Ga3AlSb2As2 (Amm2)
functional: mBJ
remark: doubtful
electron effective mass: 0.08 m0

trigonal mercury(II) chloride (P3m1)
functional: r2SCAN
computed direct band gap: 2.529 eV
measured: HgCl2 (Pnma): optical gap = 4.45 eV (300 K, optical absorption edge)

Na3LiCl2I2 (C2)
functional: r2SCAN
atomic volume: 33.2 Å^3/atom

monoclinic BaAgIBr₂ (C2/m)
functional: r2SCAN
harmonic average of the effective mass of holes over crystal directions: 0.977 m0
maximum zone-centre phonon frequency ω_max of the modelled cell: 143.3 cm-1
enthalpy of mixing ΔH_mix from the C2/m end members BaAgI₃ and BaAgBr₃: 17.49 meV atom⁻¹

wurtzite gallium nitride, +2.4% strain along [112̄0], no Poisson relaxation
functional: PET-OMat-S (machine-learned potential)
energy relative to the unstrained structure: 7.026 meV atom⁻¹
uniaxial tensile stress (negative in compression): 7.622 GPa

rhombohedral MgBeZn₂S₄ (R3m)
functional: PET-OMat-S (machine-learned potential)
softest optical mode frequency at q = 0 (negative if unstable): 58.31 cm-1
isotropic average of the lattice thermal conductivity tensor at 300 K: 8.825 W m-1 K-1
lattice thermal conductivity perpendicular to the c axis at 300 K: 10.57 W m-1 K-1
c-axis component of the lattice thermal conductivity tensor at 300 K: 5.335 W m-1 K-1
average lattice thermal conductivity of the isotopically pure crystal at 300 K: 9.202 W m-1 K-1

hexagonal TiCoGe (P6̄2m)
functional: PBEsol
DOS spin polarization near E_F: 6.11 %
maximum local spin moment: 0.142 μ_B

tetragonal silver aluminium selenide (P4̄m2)
functional: r2SCAN
atomic volume: 24.5 Å^3/atom
measured: AgAlSe2 (I-42d): volume = 23.83 Å³/atom (diffraction)

monoclinic KSeO₂Br (P2₁/m)
functional: r2SCAN
softest optical mode frequency at q = 0 (negative if unstable): 13.05 cm-1
one-third of the trace of the high-frequency dielectric tensor: 4.197
n_avg (long-wavelength limit, mean over directions): 2.049

GaAl2BP4 (R3m), on the lattice of GaAl2BAs4
functional: r2SCAN
remark: without LO-TO splitting
highest Γ-point phonon frequency: 662 cm-1

triclinic SiGeTe₂I₂ (P1̄)
functional: GW (G₀W₀@r2SCAN)
computed energy band gap: 1.61 eV

hexagonal AlCu (P6/mmm), +2.4% strain along [11̄00], no Poisson relaxation
functional: AM05
density of states within about 0.2 eV of the Fermi energy: 0.309 states/eV per atom
uniaxial tensile stress (negative in compression): 4.493 GPa

triclinic copper niobate (P1̄)
functional: PBEsol
remark: not the ground state
atomic volume: 12.4 Å^3/atom
measured: CuNb2O6 (Pbcn): volume = 11.26 Å³/atom (diffraction)

monoclinic zirconium trisulfide (P2₁/m), (001)-plane biaxial strain: -1.2%
functional: r2SCAN+D3(BJ)
lattice parameter along the a axis: 5.072 angstrom
cell length b: 3.589 angstrom
length of lattice vector c: 9.043 angstrom
density: 3.810 g/cc
nearest-neighbor distance averaged over all atoms: 2.329 angstrom
shortest Zr–neighbor distance in the first coordination shell: 2.599 angstrom
measured: ZrS3 (P21/m): a = 5.111, b = 3.618, c = 8.973 Å (powder XRD at room temperature, on the paper's own axes); unstrained ZrS3 (monoclinic, P21/m): density = 3.66 g/cm³ (298 K)

orthorhombic Na₂Pd₃O₄ (Immm), uniaxial strain ∥ [001]: +2%
functional: r2SCAN
atomic volume: 12.4 Å^3/atom

Al2InP3 (P6322), -3.6% biaxial strain in the (10-10) plane
functional: PET-OMAD-S (machine-learned potential)
energy relative to the unstrained structure: 21.92 meV atom⁻¹
half-trace of the in-plane stress tensor (compression negative): -5.899 GPa